At the revPBE+D3(BJ) level, InGa3Se4 (P3m1) shows a calculated electronic band gap of 0.66 eV. When BaO (Fm-3m) at ambient pressure is measured, the band gap is 4.2 eV (single crystal). According to GW (G0W0 from PBE), NaCl-type BaO (P = 2 GPa) has a calculated electronic band gap of 3.21 eV. When Cu2PbO2 (C2/c) is measured, the band gap is 1.7 eV (powder, optical measurement). According to GGA-PBE, Cu2PbO2 (C2/c) has a calculated electronic band gap of 0.69 eV. According to r2SCAN meta-GGA, tetragonal Li<sub>2</sub>BiAsO<sub>6</sub> (P4/m, no. 83) (remark: doubtful) has a calculated electronic band gap of 0.00 eV. At the GGA-PBE level, orthorhombic ZrSi<sub>2</sub>O<sub>6</sub> (C222, no. 21) (+4.5% (001) biaxial strain, out-of-plane dimension fixed) shows a calculated electronic band gap of 4.65 eV. Experiment gives GeSb4Te7 (amorphous) an optical gap of 0.5 eV (film, optical transmission). According to HSE06@PBE, hexagonal GeSb<sub>4</sub>Te<sub>7</sub> (remark: doubtful: the step to a band edge, which was taken from another method's bands, may not hold here) has a calculated electronic band gap of 0.24 eV. At the DFT-LDA level, an atomically thin sheet of ordered Ge<sub>0.5</sub>Sn<sub>0.5</sub>SSe shows a calculated electronic band gap of 0.34 eV. As measured, AgGaSe2 (I-42d) has a band gap of 1.79 eV (single crystal, 80 K, optical absorption edge). At the PBE+D3 level, chalcopyrite AgGaSe2 (I-42d) shows a calculated electronic band gap of 0.28 eV. According to GGA-PBEsol, ZrNbTi2Si4 (Pmm2) (at 2.5 GPa) has a calculated electronic band gap of 0.00 eV. According to HSE06@PBE, monoclinic GeSiN<sub>2</sub>O (Cc, no. 9) (under uniaxial strain of -1% in the [010] direction) has a calculated electronic band gap of 5.40 eV. According to DFT-LDA, quartz-type BPO<sub>4</sub> (P3<sub>1</sub>21, no. 152) has a calculated electronic band gap of 7.05 eV. According to rSCAN, orthorhombic ordered Zr<sub>0.5</sub>Ti<sub>0.5</sub>Si (Pmn2<sub>1</sub>, no. 31) (+1.6% biaxial strain parallel to (010)) has a calculated electronic band gap of 0.00 eV. According to r2SCAN meta-GGA, orthorhombic AuCu<sub>3</sub>Sn<sub>4</sub> (Pmma, no. 51) (-1% biaxial strain parallel to (001)) has a calculated electronic band gap of 0.00 eV. At the PW91 level, monoclinic Ti<sub>4</sub>Fe<sub>2</sub>O (C2/m, no. 12) (+1.5% biaxial strain parallel to (001)) (remark: doubtful) shows a calculated electronic band gap of 0.00 eV. As measured, AgGaS2 (I-42d) has a band gap of 2.75 eV (chalcopyrite). According to HSE06@PBE, chalcopyrite AgGaS<sub>2</sub> has a calculated electronic band gap of 2.17 eV. According to DFT-LDA, monoclinic ordered Ge<sub>0.5</sub>Si<sub>0.5</sub>O<sub>2</sub> (Cm, no. 8) (Cm site ordering, fraction of unlike pairs = 50%) has a calculated electronic band gap of 3.92 eV. According to PBE+D3(BJ), monoclinic NaHZr<sub>2</sub>O<sub>5</sub> (Cm, no. 8) has a calculated electronic band gap of 2.84 eV. According to HSE06 hybrid DFT, IrSb3 (Im-3) has a calculated electronic band gap of 0.59 eV. According to GGA-PBEsol, monoclinic Si<sub>2</sub>GeC (Cm, no. 8) has a calculated electronic band gap of 0.00 eV. According to HSE06@PBE, spinel MgGa<sub>2</sub>O<sub>4</sub> (Fd-3m, no. 227) (-1% biaxial strain parallel to (001)) has a calculated electronic band gap of 4.73 eV. At the HSE06@PBE level, In5GaP6 (Pm) (-4.5% uniaxial strain along [010]) shows a calculated electronic band gap of 1.33 eV. At the r2SCAN meta-GGA level, orthorhombic Cd<sub>2</sub>ZnSeTe<sub>2</sub> (Imm2, no. 44) (under +4.5% shear between [010] and [001]) shows a calculated electronic band gap of 1.24 eV. At the GW (G0W0 from PBE) level, monoclinic ordered Sn<sub>0.5</sub>Ge<sub>0.5</sub>Te (Cm, no. 8) (remark: doubtful: the step to a band edge, which was taken from another method's bands, may not hold here) shows a calculated electronic band gap of 0.27 eV. At the r²SCANh level, trigonal GeSi<sub>2</sub> (P3m1, no. 156) (under uniaxial strain of -1% in the [0001] direction) shows a calculated electronic band gap of 1.13 eV. At the r2SCAN meta-GGA level, a sheet of SnV2S6 shows a calculated electronic band gap of 0.00 eV. At the GGA-PBEsol level, Fe3CoNi2 (Pmmm) (at 7.5 GPa) shows a calculated electronic band gap of 0.00 eV. At the GW (G0W0 from PBE) level, rhombohedral Na<sub>2</sub>BiSbO<sub>6</sub> (R3, no. 146) shows a calculated electronic band gap of 3.28 eV. At the GLLB-SC level, monoclinic ordered Hf<sub>0.5</sub>Zr<sub>0.5</sub>O<sub>2</sub> (Pc, no. 7) (under uniaxial strain of -1.6% in the [001] direction) shows a calculated electronic band gap of 7.04 eV. At the r2SCAN meta-GGA level, cubic Li<sub>2</sub>InSn (Fm-3m, no. 225) (P = 8 GPa) shows a calculated electronic band gap of 0.00 eV. At the HSE06 hybrid DFT level, trigonal Sn<sub>2</sub>PtS<sub>6</sub> (P-3m1, no. 164) shows a calculated electronic band gap of 1.37 eV. In the lab, W0.5Mo0.5SSe (alloy, P63/mmc) shows an optical gap of 1.74 eV (nanostructure, UV-Vis absorbance). According to HSE06@PBE, hexagonal ordered W<sub>0.5</sub>Mo<sub>0.5</sub>SSe (P-6m2, no. 187) (+0.5% biaxial strain parallel to (0001)) has a calculated electronic band gap of 1.06 eV. At the GGA-PBEsol level, tetragonal BaTe<sub>3</sub> (P-42<sub>1</sub>m, no. 113) (+2.4% strain along [100], no Poisson relaxation) shows a calculated electronic band gap of 0.71 eV.